DFT results

1. Te2P2S (space group R-3m), on the lattice of Te2As2S: vdW-DF3-opt2 computed direct gap Eg,dir 0.666 eV
2. Ag2BiCl6In (space group R3), in the Na2InBiCl6 lattice: DD-RSH-CAM computed direct gap Eg,dir 4.668 eV
3. AlN (space group Fm-3m), +0.5% equibiaxial strain in (001): HSE06 computed direct gap Eg,dir 7.207 eV [lab value: AlN (F-43m): smallest direct gap 5.93 eV (film, spectroscopic ellipsometry)]
4. CuGa3P2Se2 (space group P-4m2): B3LYP computed direct gap Eg,dir 1.838 eV
5. CaCdCs2Sb2 (space group P-4m2): HSE06 computed direct gap Eg,dir 1.318 eV
6. CsRbS4Y2 (space group P-6m2): PBEsol+SOC computed direct gap Eg,dir 2.693 eV
7. Cu2S2Te2ZnZr (space group Fmm2), under an applied pressure of 4 GPa: HSE06 computed direct gap Eg,dir 1.869 eV
8. BiLi2SbSe4 (space group P2/m): SCAN0 computed direct gap Eg,dir 2.011 eV
9. AlVO4 (space group C2/m): LDA+U computed direct gap Eg,dir 2.948 eV
10. AgLaMo2O8 (space group I-4), under an applied pressure of 5 GPa: RS-DDH+SOC computed direct gap Eg,dir 4.113 eV
11. Cu2CdSnSSe3 (space group Cm): r2SCAN (remark: doubtful: the gap is so narrow that the bands may be crossed or inverted) computed direct gap Eg,dir 0.068 eV
12. ScInN2 (space group P3m1): r2SCANh computed direct gap Eg,dir 2.400 eV